Within DFT (r2SCAN), Pd6AuCu2Sn3 (space group Pmmm) (-2.25% biaxial strain in the (010) plane) is found to have a density of states within about 0.4 eV of the Fermi level of 0.433 states/eV per atom, an energy relative to the unstrained cell of 8.046 meV/atom and a mean in-plane stress, positive in tension of -3.874 GPa.
CsFeI3 (space group P63/mmc) (spins alternating (0001) planes) was studied in WC (remark: doubtful: it includes the strain energy of another functional's geometry), where its energy relative to the ferromagnetic start equals 36.22 meV per Fe atom.
Within r²SCAN+D3(BJ), hexagonal BiSF (space group P6₃mc, hexagonal) is found to have a hole mass (harmonic mean over directions) of 0.708 m_e, a shear modulus (Hill average) of 18.71 GPa, a Young's modulus (Hill average) of 50.72 GPa, an elastic constant C11 of 111.2 GPa and an elastic constant C12 of 48.48 GPa.
Within vdW-DF-cx, tetragonal KNaPo (space group P4/nmm, tetragonal) is found to have a volume of 37 Å³ per atom.
triclinic CH₇Ga₃O (space group P1̄, triclinic) (-3.6% biaxial strain in the (010) plane) was studied in rVV10 (remark: doubtful), where its mean electron effective mass equals 3.02 electron masses.
orthorhombic Au₄In (space group Imma, orthorhombic) (on the lattice of Pt4In) was studied in HSE03 (remark: doubtful), where its density of states within about 0.2 eV of the Fermi level equals 0.268 states/eV per atom.
Within hybrid DFT (HSE06), Mg2CuAlTe4 (space group I-42m) is found to have a computed smallest direct gap of 2.518 eV and a hole mass (harmonic mean over directions) of 0.569 m_e.
cubic UCo₄Sn (space group F4̄3m, cubic) was studied in DFT (PBEsol), where its lowest optical phonon at the zone centre (negative if imaginary) equals -72.67 cm⁻¹.
Within DFT (PBEsol), tetragonal NaBaAgHfS₄ (space group P4̄2₁m, tetragonal) is found to have a formation energy of -1.3 eV per atom.
Within N12, CoSb2O6 (space group P-31m) is found to have an elastic constant C44 of 49.55 GPa, a largest spin moment on one atom of 2.573 μB, a Poisson's ratio (Hill average) of 0.315, a longitudinal speed of sound in a polycrystal of 5.859 km/s, a transverse speed of sound in a polycrystal of 3.043 km/s and an elastic Debye temperature of 451.7 K. When CoSb2O6 (P42/mnm) is measured, the ordered moment is 3.3 μB (powder, for Co, neutron diffraction).
β-indium monoselenide (space group P6₃/mmc, hexagonal) (at 0.5 GPa) was studied in DFT-LDA, where its volume equals 28 Å³ per atom.
AlGaS2Se (space group Cmc21) (-0.8% biaxial strain in the (010) plane) was studied in HSE06+D3, where its computed smallest direct gap equals 3.471 eV, its hole mass (harmonic mean over directions) equals 1.051 m_e, its energy relative to the unstrained cell equals 1.444 meV/atom and its mean in-plane stress, positive in tension equals -1.388 GPa.
Within hybrid DFT (HSE06), trigonal InSiO₃ (space group P3̄1m, trigonal) (-1% uniaxial strain along [1-100]) is found to have a lattice constant a of 5.167 Å, a lattice constant c of 5.781 Å, a density of 4.712 g/cm³, a mean distance to the nearest neighbour of 1.758 Å, a shortest distance from In to its first shell of neighbours of 2.155 Å and a longest distance from In to its first shell of neighbours of 2.171 Å.
Within DFT (r2SCAN), cubic Mg₂NiAg (space group Fm3̄m, cubic) is found to have a volume of 16 Å³ per atom.
Within hybrid DFT (HSE06), tetragonal K₂SrTa₂O₇ (space group I4/mmm, tetragonal) (-3% uniaxial strain along [110]) is found to have a lattice constant a of 3.939 Å, a lattice constant c of 22.01 Å, a density of 6.225 g/cm³, a mean distance to the nearest neighbour of 2.138 Å, a shortest distance from O to its first shell of neighbours of 1.850 Å and a longest distance from O to its first shell of neighbours of 2.119 Å. In experiments on unstrained K2SrTa2O7 (I4/mmm), a = 3.986, c = 21.785 Å (powder X-ray diffraction).
Within DFT (r2SCAN), VO (space group P4/nmm) is found to have a formation energy of -1.9 eV per atom. In experiments on VO (Fm-3m), the formation enthalpy is -2.168 eV/atom (298 K).